Compound, Space group, Case, Functional, Remark, Result, experimental value
tetragonal ScTiVIr2, I-4m2, -, MACE-MPA-0 (machine-learned potential), doubtful: it relaxed to a cell whose proportions differ from the given one's by over 8%, "second-order elastic constant C44 31.92 GPa; Poisson's ratio (Voigt–Reuss–Hill average) 0.388; v_L (polycrystal) 4.417 km/s; speed of sound (shear waves, polycrystal) 1.887 km/s; Debye temperature Θ_D from the average sound velocity 242.9 K", -
tetragonal IrPd2Zn5, I4/mmm, "neutral Pd on the Ir site (Pd_Ir), 32-atom simulation cell", r2SCAN+SOC, -, average DOS within approximately ±0.4 eV of the Fermi level 0.276 states/eV per atom, -
SrHfP2, R3m, "neutral Li interstitial, 28-atom cell, from the pure elements", r2SCAN meta-GGA, -, formation energy E_f -0.4 eV, -
Mn2AlO6, P-31m, "(10-10) surface, 16.3 Å film", DFT (PBEsol), -, specific surface energy 1.9 J/m^2, -
rhombohedral K3Au3As2, R-3m, -, r2SCAN meta-GGA, -, electron effective mass m* 0.27 m0, -
orthorhombic RuAl2, Fddd, "substitutional Mg on the Al site (Mg_Al), 1 in every 16 substituted", PET-OMat-S (machine-learned potential), -, ΔE_sub 1.0 eV, -
trigonal HfTi2Se6, P-31c, -, r2SCAN+D3(BJ), -, heat of formation -1.4 eV/atom, -
monoclinic SnSiS2Te2, P21, -, MS0, doubtful: it includes the strain energy of another functional's geometry, excess enthalpy over a mechanical mixture of P21/c SiSTe and P21/c SnSTe -5.801 meV/atom, -
hexagonal Gd2Tl(11-20), P63/mmc, 5.4 Å slab, HISS, doubtful: the result may have an error that comes from the set-up or the analysis, highest spin moment of any atom 7.554 μB, -
trigonal AuInSb(11-20), P3m1, 12.2 Å slab, DFT (PBEsol), -, average DOS within approximately ±0.2 eV of the Fermi level 0.462 states/eV per atom, -
hexagonal YAgSn(10-10), P63mc, 16.2 Å slab, WC, -, average DOS within approximately ±0.2 eV of the Fermi level 0.389 states/eV per atom, -
Y3Rh2Au3, -, "(10-10) film, about 12 Å thick (on the ordered crystal's own axes)", r2SCAN meta-GGA, -, vacuum work function 3.4 eV, -
Sc2HfCu, -, "(110) slab, film thickness ~9 Å, plane indexed on the ordered lattice", DFT-LDA, -, vacuum work function 2.9 eV, -
monoclinic Mg2CdO3, C2/c, -, HSE06 hybrid DFT, -, theoretical bandgap 2.9 eV, -
tetragonal NpFe2Si2, I4/mmm, -, DFT-LDA, -, heat of formation -0.4 eV/atom, -
monoclinic Bi3InS6, P21/m, -, DFT-LDA, doubtful: it includes the strain energy of another functional's geometry, heat of formation -0.6 eV/atom, -
CoIn6Bi2, P-62m, -, DFT (PBEsol), -, volume per atom 25 Å³/atom, -
orthorhombic LaYPt2, Amm2, -, r2SCAN meta-GGA, -, unit-cell edge length a 4.524 Å; b-axis length 3.877 Å; unit cell dimension c 10.80 Å; density ρ 10.83 g/cc; mean NN distance 2.957 Å; shortest interatomic distance 2.933 Å, -
Y2ZnAl, Fm-3m, -, r2SCAN meta-GGA, -, volume per atom 23 Å³/atom, -
hexagonal Sc6ZnBi2(10-10), P-62m, 13.5 Å slab, HSE06 hybrid DFT, -, average DOS within approximately ±0.2 eV of the Fermi level 0.946 states/eV per atom, -
monoclinic CuAu2Te4, C2/m, "neutral vacancy on the Cu sublattice (V_Cu), 28-atom simulation cell", BEEF-vdW, -, average DOS within approximately ±0.4 eV of the Fermi level 0.516 states/eV per atom, -
orthorhombic barium peroxide, Cmce, "neutral vacancy on the O sublattice (V_O) (site 2 of 2), supercell of 24 atoms, under oxygen-rich conditions", DFT (PBEsol), -, formation energy E_f 0.9 eV, -
trigonal InSiTe3, P-31m, "substitutional Fe on the In site (Fe_In), 1 in every 6 substituted", mBEEF, -, net μ_spin per cell 5.002 μB; highest spin moment of any atom 3.676 μB, -
monoclinic Sc2Ni6Si(110), C2/m, 8.6 Å slab, SevenNet-l3i5 (machine-learned potential), -, specific surface energy 1.8 J/m^2, -
InGa7As8, Pm, -, r2SCAN meta-GGA, -, unit-cell edge length a 7.016 Å; b-axis length 4.045 Å; unit cell dimension c 13.42 Å, -
monoclinic KAs2, C2/m, -, TM, -, electron effective mass m* 0.18 m0, -
orthorhombic SrYAgSSe2(110), Cmcm, 11.8 Å slab, r2SCAN meta-GGA, -, CBM depth below vacuum 3.2 eV, -
orthorhombic HoSI, Pmmn, -, DFT-LDA, -, highest spin moment of any atom 3.978 μB, -
triclinic RbSbS2, P-1, -, HSE06 hybrid DFT, -, unit-cell edge length a 6.674 Å; b-axis length 6.629 Å; unit cell dimension c 12.19 Å, "a = 6.473, b = 6.473 Å (experimental cell quoted from the ICSD, on the paper's own axes)"
cubic Y2RhPd(110), Fm-3m, 4.8 Å slab, mBEEF, doubtful, average DOS within approximately ±0.2 eV of the Fermi level 0.542 states/eV per atom, -
Ni6GeTe2, I4mm, "(100) surface, 5.5 Å film", HSEsol, -, vacuum work function 4.8 eV, -
TiNbNi2Zn2, P-3m1, "(10-10) surface, 14.7 Å film", N12, -, vacuum work function 4.4 eV, -